Simulation summary

formula & symmetry & system & method & remark & result & experiment \\
\hline
Li2CuBi & No. 225 & at 12 GPa & LDA & - & D(E) averaged from about 0.2 eV below to about 0.2 eV above E_F 0.283 states/eV per atom; mean magnitude of the group velocity on the Fermi surface 8.120 10⁵ m/s & - \\
Mo3WS8 & Imm2 & -1% biaxial strain in the (010) plane & optB88-vdW & - & strain-induced change in total energy 3.210 meV per atom; average of the two in-plane principal stresses (tension taken as positive) -2.822 GPa & - \\
MgPbS2 & Pmmn & - & PBE+D3(BJ) & - & hole effective mass (harmonic mean over directions) 0.388 m₀ & - \\
Sr6SnPbO2 & Fm-3m & - & PBE & without LO-TO splitting & highest Γ-point phonon frequency 302 cm^-1 & - \\
Pb3HgVP4 & No. 215 & at 8 GPa & PBEsol & - & cell parameter a 5.979 Å; calculated density 7.745 g cm⁻³; mean nearest-neighbour distance 2.462 Å & - \\
SiGe & P3m1 & - & LDA & - & V/N 21.2 Å³/atom & - \\
K3TaNb2O9 & No. 99 & - & MACE-MPA-0 (machine-learned potential) & - & V/N 13.5 Å³/atom & - \\
Ba3V2O7 & No. 139 & - & HSE06 & - & largest local magnetic moment (spin contribution) 0.811 Bohr magnetons & - \\
NbN & Fm-3m & - & PBE & - & V/N 10.9 Å³/atom & volume = 10.52 Å³/atom (diffraction) \\
In2GaP3 & No. 44 & - & rSCAN & - & calculated bandgap 1.25 eV & - \\
Ge3Si3N8 & R3 & -1.2% uniaxial strain along [0001] & PBEsol & doubtful & hole effective mass (harmonic mean over directions) 1.364 m₀ & - \\
ordered Ge0.75Si0.25 & No. 115 & +1.5% shear strain between [100] and [001] & PBE & without LO-TO splitting & highest Γ-point phonon frequency 379 cm^-1 & - \\
Co4HfZrSi4 & No. 12 & +2% biaxial strain in the (100) plane, other dimensions held & PBE & - & D(E) averaged from about 0.2 eV below to about 0.2 eV above E_F 0.626 states/eV per atom; strain-induced change in total energy 13.59 meV per atom; average of the two in-plane principal stresses (tension taken as positive) 7.660 GPa & - \\
indium tantalate & No. 65 & - & PBE & - & longest center-to-vertex distance in the In coordination polyhedron 2.272 Å & - \\
ordered SnSe1.25S0.75 & No. 8 & - & PBE & - & cell parameter a 13.28 Å; unit-cell edge length b 7.603 Å; c lattice constant 7.793 Å; calculated density 4.993 g cm⁻³; mean nearest-neighbour distance 2.668 Å; angle β between the conventional lattice vectors a and c 125.3 degrees & - \\
Ba2LaRuO6 & R-3 & - & vdW-DF-cx & doubtful: the gap is so narrow that the bands may be crossed or inverted & calculated bandgap 0.08 eV & - \\